## zirconium arsenide (ZrAs) (Fm-3m, cubic)
rVV10 results
bulk modulus K: 113 GPa

## rubidium tin sulfide (Rb4SnS4) (P-43m, cubic)
DFT (PBEsol) results
volume: 33 Å³ per atom
experiment: Rb4SnS4 (P-43n): volume = 33.81 Å³/atom (294 K, diffraction)

## hafnium tungsten silicide (Hf3WSi2) (C2, monoclinic)
PET-MAD-S 1.6 (machine-learned potential) results
heat of formation: -0.6 eV per atom

## Ga2SeTe2, ultrathin sheet, on the lattice of Sc2SeTe2
DFT (PBE) results
electronic density of states near the Fermi level (within about 0.2 eV): 0.486 states/eV per atom

## Ba-Al compound BaAl2 (Fd-3m, cubic)
optB88-vdW results
lowest zone-center optical phonon frequency (negative if imaginary): 88.18 cm⁻¹

## Ge2Si (C2/m, monoclinic)
Tersoff (force field) results
volume: 22 Å³ per atom

## GaGeN2 (P6_3/mmc, hexagonal)
r2SCAN meta-GGA results
electronic density of states near the Fermi level (within about 0.2 eV): 0.335 states/eV per atom

## AlAs3BGa (P3m1, trigonal)
DFT (PBE) results
lattice parameter a: 3.840 angstrom
c-axis lattice parameter: 9.556 angstrom
density ρ: 4.522 g cm⁻³
⟨dNN⟩: 2.285 angstrom
d_min(Al–first shell): 2.409 angstrom
maximum distance from Al to its first-shell neighbors: 2.459 angstrom

## As4S3Te3 (R3m)
PBE+D3(BJ) results
density ρ: 5.579 g cm⁻³
⟨dNN⟩: 2.691 angstrom
lattice parameter a: 3.821 angstrom
c-axis lattice parameter: 54.98 angstrom
average of the 6 shortest interatomic distances from the As site: 2.710 angstrom

## WGe2 (I4/mmm)
DFT (PBE) results
volume: 15 Å³ per atom

## In-Cu-Ni-Sn compound InCuNiSn (F-43m, cubic)
DFT-LDA results
electronic density of states near the Fermi level (within about 0.2 eV): 0.497 states/eV per atom
mean Fermi velocity ⟨vF⟩: 7.235 10⁵ m/s

## InGaSe3 (C2/m)
r2SCAN meta-GGA results
density ρ: 5.596 g cm⁻³
⟨dNN⟩: 2.562 angstrom
lattice parameter a: 16.55 angstrom
length of lattice vector b: 4.000 angstrom
c-axis lattice parameter: 7.756 angstrom
lattice parameter β (conventional cell): 103.1 degrees

## O8SiSn6 (P6_3mc, hexagonal)
DFT (PBE) results
heat of formation: -1.6 eV per atom

## α-Mg
DFT (PBE) results
lattice parameter a: 3.199 angstrom
c-axis lattice parameter: 5.164 angstrom
density ρ: 1.764 g cm⁻³
⟨dNN⟩: 3.175 angstrom
experiment: a = 3.202, c = 5.208 Å (hcp, powder, 300 K, energy-dispersive synchrotron XRD), density = 1.74 g/cm³ (cast)

## Co-Ag-Cu compound Co2Ag3Cu11 (P3m1, trigonal)
vdW-DF results
electronic density of states near the Fermi level (within about 0.4 eV): 0.464 states/eV per atom
degree of spin polarisation around EF: -36.66 %
largest atomic spin magnetic moment: 1.589 Bohr magnetons

## lithium aluminum sulfide (LiAl5S8) (F-43m, cubic)
DFT (PBE) results
remark: without LO-TO splitting
highest-frequency Γ mode without LO–TO splitting: 459 cm⁻¹